First-principles data

Crystal & Space group & System & Method & Remark & Result & observed \\
\hline
cubic potassium fluorosilicate & - & (110)-oriented surface, slab thickness = 11.5 Å & PET-OMat-S (machine-learned potential) & - & surface energy 0.18 J m⁻² & - \\
ordered Al$_{0.25}$In$_{0.75}$P$_{0.5}$As$_{0.25}$Sb$_{0.25}$ & Pm & - & PET-OMat-S+D3(BJ) (machine-learned potential) & - & G$_{H}$ 25.80 GPa; Young's modulus (Voigt–Reuss–Hill average) 67.22 GPa; maximum zone-centre vibrational frequency of the computational cell 374.0 cm-1; mixing energy relative to In$_{4}$P$_{2}$AsSb and Al$_{4}$P$_{2}$AsSb in the Pm structure 17.44 meV atom⁻¹; ν$_{VRH}$ 0.303; empirical Vickers hardness estimate 3.896 GPa & - \\
tungsten & - & (110) surface slab, ≈11 Å thick, W → Fe substitution at the outermost W sites & DFT (PBE) & - & total magnetic moment per atom 0.95 μB per atom & - \\
wurtzite-derived zinc silicon nitride & - & (100)-oriented surface, slab thickness = 10.5 Å & PBE+D3(BJ) & - & EA 3.46 eV & - \\
Ga2AlN3 & Immm & (010) surface, 4.2 Å film & PBE0@PBE & - & calculated min. direct gap 3.162 eV & Ga2AlN3 (alloy, P63mc): band gap 4.09 eV (film, photoluminescence peak) \\
ordered Ge$_{0.5}$Si$_{0.5}$O$_{2}$ & C2/m & (100)-oriented surface, slab thickness = 13.1 Å & HSE06@PBE & - & E$_{vac}$ − E$_{VBM}$ 7.80 eV & - \\
SnPtSe$_{4}$ & C2/m & 2D form, thickness 1 layer & PBE+D3(BJ) & - & cleavage energy 0.43 J m⁻² & - \\
Al4TeSeS2 & P3m1 & neutral Al vacancy (site 2 of 4), 32-atom cell & hybrid DFT (HSE06) & - & calculated largest gap near E$_{F}$ 0.811 eV; calculated highest occupied to lowest unoccupied eigenvalue gap 0.000 eV; largest atomic spin magnetic moment 0.098 μB & - \\
BaPbSSe & R3m & neutral Pb self-interstitial (Pb$_{i}$), 28 atoms per supercell & HSE06@PBE & doubtful & calculated largest gap near E$_{F}$ 0.990 eV & - \\
ordered AuBr$_{0.5}$I$_{0.5}$ & Amm2 & Te dopant on a Br site (Te$_{Br}$), 1/8 substitution & vdW-DF-C09 & doubtful: it includes the strain energy of another functional's geometry & energy of substitution 1.02 eV & - \\
Sc$_{2}$InN$_{3}$ & Immm & Ge dopant on a N site (Ge$_{N}$) (site 1 of 2), 1/15 substitution & DFT (PBE) & - & energy of substitution 5.39 eV & - \\
ordered Sn$_{0.5}$Ge$_{0.25}$Si$_{0.25}$O$_{2}$ & C2 & - & DFT (PBEsol) & doubtful & reciprocal of the direction-averaged inverse hole effective mass 4.340 m_0 & - \\
CSi$_{7}$ & Amm2 & neutral vacancy on the C sublattice (V$_{C}$), 32 atoms per supercell & DFT (PBEsol) & - & average outward displacement of the defect's nearest neighbors -0.038 Å; largest host-atom relaxation distance 0.267 Å & - \\
Ta$_{3}$Nb$_{2}$WC$_{6}$ & P-62m & - & PET-OMat-S (machine-learned potential) & - & transverse sound velocity v$_{t}$ of the polycrystalline aggregate 3.400 km s⁻¹; θ$_{D}$^el 501.3 K & - \\
CaAl2Si2 & P-3m1 & neutral Al-on-Ca antisite, under +1% of biaxial strain in the (0001) plane, 30-atom cell & DFT (PBE) & - & density of electronic states g(E) within roughly 0.4 eV on either side of the Fermi level 0.199 states/eV per atom & - \\
B2 cobalt aluminide & - & neutral vacancy on the Co sublattice (V$_{Co}$), Al-rich environment, 32 atoms per supercell & SevenNet-0 (machine-learned potential) & - & formation energy E$_{f}$ -0.15 eV & - \\
zinc-blende BP & F-43m & - & DFT (PBE) & - & calculated band gap 1.22 eV & band gap 2.0 eV (298 K) \\
ordered Zn$_{0.75}$Cd$_{0.25}$O & Pm-3m & - & optB88-vdW & - & θ$_{D}$^el 463.6 K & - \\
ordered W$_{0.5}$Mo$_{0.5}$S$_{2}$ & C2/m & 2D form, thickness of 2 layers & DFT-LDA & - & calculated min. direct gap 1.656 eV & bulk W0.5Mo0.5S2 (alloy, P63/mmc): smallest direct gap 1.92 eV (80 K, reflectance) \\
molybdenum & - & (110)-oriented surface, slab thickness = 17.9 Å & DFT (PBE) & - & density of electronic states g(E) within roughly 0.2 eV on either side of the Fermi level 0.780 states/eV per atom & - \\
monoclinic hafnia & P2$_{1}$/c & (010)-oriented surface, slab thickness = 10.3 Å & DFT (PBE) & doubtful: it includes the strain energy of another functional's geometry & surface energy 2.52 J m⁻² & - \\
anatase titanium dioxide & - & (110)-oriented surface, slab thickness = 6.7 Å & DFT-LDA & - & surface energy 1.67 J m⁻² & TiO2 (anatase, I41/amd): mean surface energy 0.74 J/m² (anhydrous surface) \\
TaNbAs2O10 & Pmc21 & - & DFT (PBE) & doubtful & reciprocal of the direction-averaged inverse hole effective mass 2.342 m_0 & - \\
ordered Cd$_{0.5}$Zn$_{0.5}$Se & R3m & (11-20)-oriented surface, slab thickness = 8.4 Å & revPBE+D3(BJ) & doubtful: it includes the strain energy of another functional's geometry & surface energy 0.52 J m⁻² & - \\
ordered Mg$_{0.5}$Zn$_{0.5}$O & P3m1 & neutral vacancy on the Zn sublattice (V$_{Zn}$) (site 2 of 3), 36-atom cell, μ$_{i}$ = μ$_{i}$(pure element) & DFT (PBEsol) & - & formation energy E$_{f}$ 5.59 eV & - \\
ordered GaTe$_{0.25}$Se$_{0.5}$S$_{0.25}$ & P3m1 & Br dopant on a Te site (Br$_{Te}$), 1/4 substitution & DFT-LDA & doubtful & calculated largest gap near E$_{F}$ 0.470 eV & - \\
NiAuCu2In2 & P3m1 & - & DFT (PBEsol) & - & density of electronic states g(E) within roughly 0.2 eV on either side of the Fermi level 0.292 states/eV per atom; G$_{H}$ 40.48 GPa; Young's modulus (Voigt–Reuss–Hill average) 110.6 GPa; elastic stiffness c11 216.3 GPa; elastic stiffness c12 123.8 GPa; elastic stiffness c13 80.10 GPa & - \\
ordered InP$_{0.4}$As$_{0.6}$ & R3m & - & DFT (r2SCAN) & doubtful: it includes the strain energy of another functional's geometry & formation enthalpy -0.38 eV atom⁻¹ & - \\
MoSeTe & P6$_{3}$mc & 2D form, thickness of 2 layers & HSE06@PBE & - & calculated band gap 1.17 eV & - \\
ordered CdS$_{0.6}$Te$_{0.4}$ & I-4m2 & - & DFT (PBE) & doubtful & reciprocal of the direction-averaged inverse hole effective mass 0.185 m_0 & - \\
GeSi3O8 & C2/m & neutral O vacancy (site 1 of 3), 36-atom cell, from the pure elements & DFT (PBE) & doubtful: it includes the strain energy of another functional's geometry & formation energy E$_{f}$ 4.76 eV & - \\
Mo2ReS5Se & Cm & sheet, 1 layer & PBE+D3(BJ) & doubtful & work function 3.89 eV & - \\